Calculated properties

SCAN gives InSiCN (P3m1) an average volume per atom of 13 Å^3/atom.
r²SCAN+SOC predicts that PtTe5 (P2/m) has an average volume per atom of 30 Å^3/atom.
DFT-LDA gives SnHg3SeTe3 (P4/mmm) an average volume per atom of 26 Å^3/atom.
DFT (r2SCAN) predicts that Zn2SSe (Pmm2) has an average volume per atom of 21 Å^3/atom.
r²SCAN+SOC predicts that ZrLu2N3 (P-3m1) has an average volume per atom of 13 Å^3/atom.
In experiments on CdTe (F-43m), the volume is 34.01 Å³/atom (diffraction). DFT (r2SCAN) gives cadmium telluride (CdTe) an average volume per atom of 35 Å^3/atom.
hybrid DFT (HSE06) gives BaTiF6 (Cmme) an average volume per atom of 14 Å^3/atom.
DFT (r2SCAN) gives SnCuAg2 (P4/mmm) an average volume per atom of 17 Å^3/atom.
DFT-LDA gives AlGa2YN4 (I-4) an average volume per atom of 12 Å^3/atom.
As measured, Cs2GeCl6 (Fm-3m) has a volume of 29.56 Å³/atom (diffraction). MACE-MPA-0 (machine-learned potential) gives vacancy-ordered double perovskite cesium hexachlorogermanate an average volume per atom of 33 Å^3/atom.
DFT (PBEsol) gives AuCs2As (Cmcm) an average volume per atom of 35 Å^3/atom.
r²SCAN+SOC predicts that PbSnSr2Si (Pm) (-2.4% (010) biaxial strain) has an average volume per atom of 30 Å^3/atom.
DFT (r2SCAN) predicts that Zn3HgMgSe5 (R3m) has an average volume per atom of 25 Å^3/atom.
TM gives V5Nb (P-3m1) an average volume per atom of 14 Å^3/atom.
PET-OMat-S (machine-learned potential) gives V2Co (I4/mcm) an average volume per atom of 13 Å^3/atom.
AM05 predicts that AlAuS2 (I4/mcm) has an average volume per atom of 19 Å^3/atom.
DFT (r2SCAN) predicts that ZrMgTeO6 (P312) (+1% (11-20) biaxial strain) has an average volume per atom of 12 Å^3/atom.
hybrid DFT (HSE06) predicts that Ga2TeSe (P4mm) has an average volume per atom of 24 Å^3/atom.
When Ca3BN3 (P4/mmm) is measured, the volume is 14.78 Å³/atom (diffraction). DFT (r2SCAN) predicts that Ca3BN3 (P4/mmm) has an average volume per atom of 15 Å^3/atom.
In the lab, PbSe (Fm-3m) shows a volume of 28.71 Å³/atom (diffraction). DFT (PBEsol) gives rock salt lead selenide an average volume per atom of 28 Å^3/atom.
r²SCAN+D3(BJ) gives PtNiS4 (P2/m) an average volume per atom of 17 Å^3/atom.
DFT (PBEsol) predicts that La4Se3S (Pm-3m) has an average volume per atom of 27 Å^3/atom.
In the lab, unstrained BeSiN2 (Pna21) shows a volume of 8.36 Å³/atom (diffraction). DFT (PBEsol) predicts that wurtzite-derived beryllium silicon nitride (+1.6% (001) biaxial strain) has an average volume per atom of 9 Å^3/atom.
PBEsol+D3(BJ)-ATM gives K3H2Cl (P-3m1) an average volume per atom of 24 Å^3/atom.